Within rigid-ion Morse (force field), Mg3Zn4O7 (space group R3m) (+1% biaxial strain in the (0001) plane) is found to have a cell volume per atom of 12.0 Å3/atom.

BaPtSeO6 (space group P312) was studied in r2SCAN, where its theoretical electronic band gap equals 2.54 eV.

Within BEEF-vdW, tetragonal Rh2ZnGa (space group P4/mmm, tetragonal) is found to have an average DOS within approximately ±0.2 eV of the Fermi level of 0.305 states/eV per atom and a mean magnitude of the group velocity on the Fermi surface of 6.523 10⁵ m/s.

Within SevenNet-l3i5 (machine-learned potential), monoclinic PdB2O4 (space group C2/c, monoclinic) is found to have a cell volume per atom of 9.1 Å3/atom. Experimentally, PdB2O4 (I-42d) has a volume of 9.24 Å³/atom (diffraction).

Within LDA, cubic Cs2NaScH6 (space group Fm-3m, cubic) is found to have a lowest Γ-point phonon frequency excluding acoustic modes (imaginary reported as negative) of 74.15 cm^-1, a mean clamped-ion dielectric constant of 4.014, a directionally averaged long-wavelength refractive index of 2.003 and an optical anisotropy Δn (ne − no) of 0.000.

rhombohedral Ba2AsCl (space group R-3m, rhombohedral) was studied in WC, where its theoretical electronic band gap equals 0.98 eV.

Zn2MgAl2 (space group I4/mmm) was studied in r²SCAN+SOC, where its cell volume per atom equals 17.5 Å3/atom.

monoclinic CsCdInBr2Cl4 (space group C2, monoclinic) (on the lattice of CsZnInBr2Cl4) was studied in PBEsol, where its total (electronic + ionic) dielectric constant equals 6.9.

Within PBEsol, hexagonal BaPt3B2 (space group P6/mmm, hexagonal) is found to have a lowest Γ-point phonon frequency excluding acoustic modes (imaginary reported as negative) of -57.97 cm^-1.

monoclinic OsHBr6 (space group C2/m, monoclinic) was studied in mBEEF (remark: doubtful: it includes the strain energy of another functional's geometry), where its heat of formation equals -0.18 eV/atom.

tetragonal Sr2AlO3H (space group I4mm, tetragonal) was studied in r²SCAN+rVV10, where its cell volume per atom equals 12.8 Å3/atom.

tetragonal Co2HfV (space group P4/mmm, tetragonal) was studied in PBEsol+SOC, where its magnetic moment equals 0.75 μB/atom.

Within PBEsol, L21 MnIr2Al is found to have a lowest Γ-point phonon frequency excluding acoustic modes (imaginary reported as negative) of 152.8 cm^-1.

Within PBEsol, monoclinic La8SeO3 (space group Cm, monoclinic) is found to have an average DOS within approximately ±0.4 eV of the Fermi level of 1.190 states/eV per atom and an enthalpy of mixing ΔH_mix from the P63mc end members La2O and La2Se of 52.99 meV per atom.

Within MACE-MPA-0 (machine-learned potential), tetragonal NiPtAl2 (space group I-4m2, tetragonal) is found to have a heat of formation of -0.75 eV/atom.

Within r²SCAN+D3(BJ), tetragonal Sb2S (space group P4/nmm, tetragonal) (remark: without LO-TO splitting) is found to have a highest phonon wavenumber at q = 0 (without LO–TO splitting) of 222 cm^-1.

NbAu2 (space group I4/mmm) was studied in BLYP (remark: without LO-TO splitting), where its highest phonon wavenumber at q = 0 (without LO–TO splitting) equals 155 cm^-1.

monoclinic Sn5Si7 (space group Cm, monoclinic) (at 3 GPa) was studied in LDA, where its average DOS within approximately ±0.4 eV of the Fermi level equals 0.142 states/eV per atom.

Within r2SCAN, chalcopyrite CuInS2 (space group I-42d) (at 4.5 GPa) is found to have a relative change in volume ΔV/V0 of -5.133 %.

Within PBEsol+DMFT, tetragonal YNiAl2 (space group P4/mmm, tetragonal) is found to have a largest paramagnetic-state d-shell local moment at long times of 0.113 Bohr magnetons, a maximum short-time (τ = 0) d-shell moment of 1.039 Bohr magnetons and a quasiparticle mass enhancement factor m*/mb of 1.183.

tetragonal TaTiMo3 (space group I4mm, tetragonal) was studied in r2SCAN, where its cell volume per atom equals 16.1 Å3/atom.

Within MACE-MPA-0 (machine-learned potential), monoclinic LaAuSO2 (space group P21, monoclinic) is found to have a lowest Γ-point phonon frequency excluding acoustic modes (imaginary reported as negative) of 36.53 cm^-1.

Within HSE06, BeO (space group P42/mnm) (+2% uniaxial strain along [110]) is found to have a theoretical electronic band gap of 9.03 eV. Experiment gives unstrained BeO (wurtzite, P63mc) a band gap of 10.6 eV.

Within r²SCAN+rVV10, Cd2MnCl6 (space group P-31m) is found to have a conduction-band effective mass of 0.49 m_e.